compound; space group; system; method; calculated energy band gap [eV]; experiment
Al6AsP2Sb3; Cm, no. 8; -; r²SCAN+rVV10; 0.76; -
Sr2CuO4; I4/mmm, no. 139; -; DFT (LDA); 0.00; -
(010) Al3P2As surface; Imm2, no. 44; 11.8 Å film; DFT (r2SCAN); 1.39; -
LaNi4Zn; P-6m2, no. 187; -; DFT (PBE); 0.00; -
(100) SnGeSi surface; Ima2, no. 46; 6.2 Å film, hydrogen-capped; DFT (r2SCAN); 1.43; -
(010) double perovskite Sr2ZnWO6 surface; P21/c, no. 14; 8.4 Å film; DFT (r2SCAN); 2.57; -
BiSbS3; Cm; -; HSE06@PBE; 1.22; -
Bi2MnAlO6; R3, no. 146; -; HSEsol; 0.00; -
orthorhombic ZnSb; Pbca; (010) surface, 7.7 Å film; DFT (PBEsol); 0.51; bulk ZnSb (Pbca): band gap = 0.5 eV (298 K)
TlPbI3; Cmcm, no. 63; -; HSE06@PBE; 2.76; band gap = 2.3 eV
TaV4; C2/m, no. 12; -; DFT (PBEsol); 0.00; -
Ta2Mo2O11; R-3m, no. 166; -; DFT (PBE); 2.59; -
Ge5SiAsP5; Cm, no. 8; two-dimensional (2D) nanosheet, 3 layers; HSE06@PBE; 1.07; -
MgP2O6; C2/m, no. 12; -; DFT (r2SCAN); 5.88; -
ZrSSe; P3m1, no. 156; -; DFT (LDA); 0.32; ZrSSe (alloy, P-3m1): band gap = 1.32 eV (optical absorption)
ordered PtGe0.5Si0.5; -; thin film exposing the (001) face, about 11 Å thick (on the ordered crystal's own axes); DFT (PBEsol); 0.00; -
NiTeSe; P3m1; (11-20) surface, 7.4 Å film; DFT (r2SCAN); 0.00; -
2H-WTe2; P63/mmc, no. 194; -; DFT (PBE); 0.82; WTe2 (1T', 6-layer polytype): band gap = 0.06 eV (quantum spin Hall monolayer on bilayer graphene/6H-SiC, scanning tunneling spectroscopy)
(11-20) NaInS2 surface; R-3m, no. 166; 5.7 Å film; HSE06@PBE; 2.43; bulk NaInS2 (R-3m): band gap = 2.3 eV
(11-20) ordered Ga0.5Al0.5N surface; R-3m, no. 166; 5.9 Å film; DFT (PBE); 0.00; -
ordered Cd0.5Zn0.5Cl2; C2/m, no. 12; two-dimensional (2D) nanosheet, 2 layers; DFT (LDA); 3.71; -
Si3GeC2O2S2; P1, no. 1; -; DFT (PBE); 2.29; -
KLiZnS2; I-4m2; -; PBE0@PBE; 4.44; -
MoAlGe; P3212, no. 153; -; DFT (PBE); 0.00; -